DFT results

DFT-PBE predicts that LiBGeO4 (I-4) (+4.5% shear strain between [110] and [001]) (remark: without LO-TO splitting) has a highest phonon wavenumber at q = 0 (without LO–TO splitting) of 914 cm^-1. DFT (LDA) predicts that Pb2BiTaO6 (Pmm2) has a CBM effective mass of 0.49 m_0. GFN1-xTB (tight binding) gives In2GaP2As (I-4m2) a compression modulus of 66 GPa. DFT-r2SCAN gives NiCuAl2 (P4/mmm) (uniaxial [001] strain of +3%, laterally clamped) a lowest zone-centre optic mode frequency (negative when imaginary) of 145.0 cm^-1. LAK predicts that RuIr2TaO8 (Cmm2) has a magnetization M of 0.08 Bohr magnetons per atom. WC predicts that FeAu2Ni (P4/mmm) has a calculated VBM–CBM gap of 0.00 eV. Experiment gives CdS (F-43m) a highest zone-centre phonon of 246 cm⁻¹ (film, 4.1 nm, 100 K, in situ resonant Raman). Stillinger-Weber (force field) predicts that zinc-blende CdS (F-43m) (-1% uniaxial strain along [111]) (remark: without LO-TO splitting) has a highest phonon wavenumber at q = 0 (without LO–TO splitting) of 385 cm^-1. PET-MAD-S 1.6 (machine-learned potential) predicts that TaNbN2 (Imm2) has a Voigt–Reuss–Hill shear modulus of 227.4 GPa, a polycrystalline Young's modulus (Hill) of 541.4 GPa, a VRH Poisson's ratio of 0.190, a polycrystalline P-wave velocity of 7.177 km/s, a transverse elastic wave velocity in the polycrystal of 4.438 km/s and a Debye temperature Θ_D from the average sound velocity of 658.1 K. PET-OMat-S (machine-learned potential) gives CuPt-ordered Ga2PAs (-0.75% biaxial strain parallel to (11-20)) a strain energy per atom of 1.095 meV atom⁻¹ and a mean in-plane stress σ_∥ (positive = tensile) of -1.079 GPa. DFT-PBEsol gives GeSiO4 (C2) a formation energy of -2.25 eV atom⁻¹. DFT-PBEsol predicts that Sr3GeSe4 (Pm-3m) has a VRH Poisson's ratio of 0.254, a polycrystalline P-wave velocity of 4.222 km/s, a transverse elastic wave velocity in the polycrystal of 2.425 km/s and a Debye temperature Θ_D from the average sound velocity of 264.0 K. DFT-PBE predicts that PtPd2NiSi2 (P-4m2) has a DOS near E_F (about ±0.2 eV) of 0.502 states/eV per atom. PW91 gives YGa2Al3N6 (P3m1) (+3% biaxial strain parallel to (11-20)) a CBM effective mass of 0.21 m_0. rSCAN predicts that La2ScBiO6 (Fm-3m) has a calculated minimum vertical band gap of 0.355 eV. DFT (LDA) predicts that NiAs-type molybdenum mononitride (P63/mmc) (uniaxial strain ε = -1% along [1-100]) has a DOS near E_F (about ±0.2 eV) of 0.454 states/eV per atom, an average Fermi velocity of 7.108 10⁵ m/s, a strain energy per atom of 1.618 meV atom⁻¹ and a uniaxial stress σ (positive in tension) of -5.244 GPa. DFT-PBEsol gives TiSiC2 (P63mc) a cell volume per atom of 11.6 Å^3/atom. GFN1-xTB (tight binding) gives WS3 (tungsten trisulfide) (P6/mmm) a cell volume per atom of 27.6 Å^3/atom. Experimentally, Ge (Fd-3m) has a volume of 22.63 Å³/atom (298 K, diffraction). DFT-PBE gives Ge (Ia-3) a cell volume per atom of 22.3 Å^3/atom. DFT-PBEsol gives ZrTiPd2Sn2 (P-4m2) (at 4 gigapascals) a calculated minimum vertical band gap of 0.523 eV. MACE-MPA-0 (machine-learned potential) gives Ca2Mg4AsBi3 (Cm) a compression modulus of 38 GPa. DFT-r2SCAN predicts that Cd7Sn (P4/mmm) ([001], [100] shear strain component = +3%) (remark: doubtful) has a strain energy per atom of -0.993 meV atom⁻¹. DFT-r2SCAN predicts that Ti3Mo3Cu7 (R3m) has a calculated VBM–CBM gap of 0.00 eV. PET-OMat-S (machine-learned potential) gives AlB2-type hafnium diboride (P6/mmm) (uniaxial strain ε = -3% along [0001]) (remark: without LO-TO splitting) a highest phonon wavenumber at q = 0 (without LO–TO splitting) of 762 cm^-1. PET-OMat-S (machine-learned potential) predicts that InGaP2 (P3m1) has a cell volume per atom of 23.6 Å^3/atom. PBE+D3(BJ) gives BiSbSTe2 (Cm) (-1.6% biaxial strain parallel to (100)) a maximum distance from S to its first-shell neighbors of 3.059 Å and a relative change in the (100) interplanar spacing of 1.787 %. DFT-PBE gives LaNiSn (Pnma) a magnetization M of 0.00 Bohr magnetons per atom. When unstrained PbO (α, P4/nmm) is measured, the band gap is 1.96 eV (direct). HSE06@PBE gives PbO (Pmn21) (+1.5% biaxial strain in the (010) plane) a calculated VBM–CBM gap of 2.63 eV. DFT-PBE gives K2CaNI (P4/mmm) a lowest zone-centre optic mode frequency (negative when imaginary) of -71.09 cm^-1. DFT-r2SCAN gives Zr2NbCN2 (Cm) (Cm atomic arrangement with 56% mixed pairs) a DOS near E_F (about ±0.4 eV) of 0.432 states/eV per atom and an energy per atom referenced to the Pm atomic arrangement of -7.216 meV atom⁻¹. DFT-PBEsol predicts that MgCdZnO3 (Cm) ([010], [001] shear strain component = +3%) has a lowest zone-centre optic mode frequency (negative when imaginary) of 86.17 cm^-1. PET-OMAD-S (machine-learned potential) predicts that Mg3Hg4S2Se5 (R3m) has a formation energy of -0.65 eV atom⁻¹. TPSS predicts that Be2C (beryllium carbide) (Fm-3m) has a harmonic mean of the directional hole effective masses of 0.314 m_0.